First-principles data

Compound; Space group; System; Functional; Remark; Result; expt.
GaN; P42/mnm; -; hybrid DFT (HSE06); -; "lattice constant a 5.469 Å; c 3.182 Å"; -
Zr6CuBi2; P31m; Sb_Bi defect, 1 in 6; HSE12; -; mean density of states in a window of roughly ±0.4 eV centred on EF 0.522 states/eV per atom; -
PdAu5In2; Pbam; Sn_In defect, 1 in 8; SOGGA11; -; mean density of states in a window of roughly ±0.4 eV centred on EF 0.357 states/eV per atom; -
Zr2BTe; P6_3/mmc; -; DFT (r2SCAN); -; "lattice constant a 3.662 Å; c 13.37 Å"; -
PbPo; Fm-3m; neutral Po_Pb defect, 32-atom cell, Po-rich; DFT (LDA); doubtful; ΔEf 0.24 eV; -
TiTaMnIr; F-43m; (1 1 0)-oriented surface, 6.5 Å film; DFT (PBEsol); -; surface energy σ 2.52 J m-2; -
Ba4SrAu5; P4/mmm; Cd_Au defect (site 1 of 3), 10% Cd; DFT (PBEsol); -; mean density of states in a window of roughly ±0.4 eV centred on EF 0.726 states/eV per atom; -
TiPdSi; P-62m; -; PET-MAD-S 1.6 (machine-learned potential); -; "c44 97.87 GPa; Poisson's ratio (Voigt–Reuss–Hill average) 0.289; polycrystalline longitudinal sound velocity 6.398 km/s; transverse acoustic velocity vT in polycrystalline form 3.483 km/s; θD from the mean sound velocity 471.9 K"; -
Zr2Pt3Se10; P-3m1; As_Se defect (site 4 of 5), 1 in 30; r2SCAN+rVV10; -; mean density of states in a window of roughly ±0.4 eV centred on EF 0.143 states/eV per atom; -
Rb2K2Zn2SiGe; Amm2; -; DFT (r2SCAN); -; bulk modulus K 18 GPa; -
Rh3Ga; Pm-3m; (111) surface, 6.6 Å film; HSE12s; -; E_vac − EF 4.82 eV; -
In5GaSb6; C2; (1 0 0)-oriented surface, 6.8 Å film; HISS+SOC; -; theoretical bandgap 0.82 eV; -
FeCo3Ga4; P4/mmm; Al_Ga defect (next to 4 Co and 4 Fe), 25% Al; r2SCAN+SOC; doubtful: the result may owe much to the strain of another method's geometry; "mean density of states in a window of roughly ±0.4 eV centred on EF 0.632 states/eV per atom; total magnetization of the cell 3.111 Bohr magnetons; largest single-site spin moment (m_max) 2.138 Bohr magnetons"; -
KB3H8; Cmcm; neutral K vacancy, 72-atom cell, from the pure elements; LAK; doubtful: it includes the strain energy of another functional's geometry; ΔEf 5.72 eV; -
Ca2ZrPbO6; R3; -; DFT (PBEsol); -; mean atomic volume 13.5 A^3/atom; -
InGa4AsSb4; R3m; (11-20)-oriented surface, 4.3 Å film; DFT (LDA); -; electron affinity χ 3.90 eV; -
Ti2Pt2Co3Cu; Pm; -; PET-OMat-S (machine-learned potential); -; mean atomic volume 13.2 A^3/atom; -
ZrV4W; F-43m; neutral Zr vacancy, 24-atom cell; optB86b-vdW; -; mean density of states in a window of roughly ±0.4 eV centred on EF 1.364 states/eV per atom; -
Rh2PtIn; P4/mmm; neutral Rh_In defect, 32-atom cell; DFT (PBEsol); -; mean density of states in a window of roughly ±0.4 eV centred on EF 0.977 states/eV per atom; -
MgZnO2; Pmc2_1; neutral v_Mg defect (site 1 of 2), 32-atom cell, from the pure elements; DFT (PBEsol); -; ΔEf 8.33 eV; -
Ca2CrTaO6; C2/m; neutral v_Cr defect, 40-atom cell; SOGGA11; not the ground state; "total magnetization of the cell 6 Bohr magnetons; largest single-site spin moment (m_max) 2.074 Bohr magnetons"; -
BaSrIn; F-43m; (1 1 0)-oriented surface, 8.6 Å film; HSE03; -; theoretical bandgap 0.00 eV; -
CePdP; P6_3/mmc; -; DFT (PBEsol); -; "lattice constant a 4.148 Å; c 7.756 Å; D_calc 7.974 g cm⁻³; mean nearest-neighbour (NN) spacing 2.624 Å; min. internuclear distance 2.395 Å"; a = 4.251, c = 7.81 Å
BaPd3Ga4; P4/mmm; neutral Ba interstitial, 32-atom cell; DFT (r2SCAN); -; largest atomic shift in the host crystal 0.323 Å; -